Calculated properties

compound, symmetry, case, method, result, observed
ordered W₀.₂₅Mo₀.₇₅N, "P3̄m1, No. 164", -, PET-OMat-S (machine-learned potential), Voigt–Reuss–Hill shear modulus 209.0 GPa; Hill-averaged Young's modulus 524.7 GPa; ΔE relative to the P6̄m2 configuration -46.19 meV/atom, -
V₅CrO₉F₃, "Amm2, No. 38", -, PBE+U, highest spin moment of any atom 2.940 μ_B, -
alpha′-Ag3In, Pm-3m, +1.5% biaxial strain in the (110) plane, revTPSS, V/N 18 Å^3/atom, unstrained Ag3In (Pm-3m): volume = 17.79 Å³/atom (diffraction)
Mg₁₄AgSb, "P6̄m2, No. 187", -2% uniaxial strain along [0001], TPSS, mean density of states in a window of roughly ±0.4 eV centred on E_F 0.391 states/eV per atom, -
MgCd₂Zn₅Se₈, "P3m1, No. 156", -, DFT (PBE), V/N 25 Å^3/atom, -
SrMgHfTiO₆, "Pmm2, No. 25", -, r2SCANh, calculated lowest direct band-gap energy E_dir 4.153 eV, -
Mn7PtPd6, P4/mmm, -, DFT (PBE), total magnetic moment per atom 2.2 μB per atom, -
Ti₂N₂O, "Cmc2₁, No. 36", +1.5% biaxial strain in the (010) plane, SevenNet-l3i5 (machine-learned potential), elastic strain energy 3.170 meV/atom; average in-plane stress (tensile positive) 2.135 GPa, -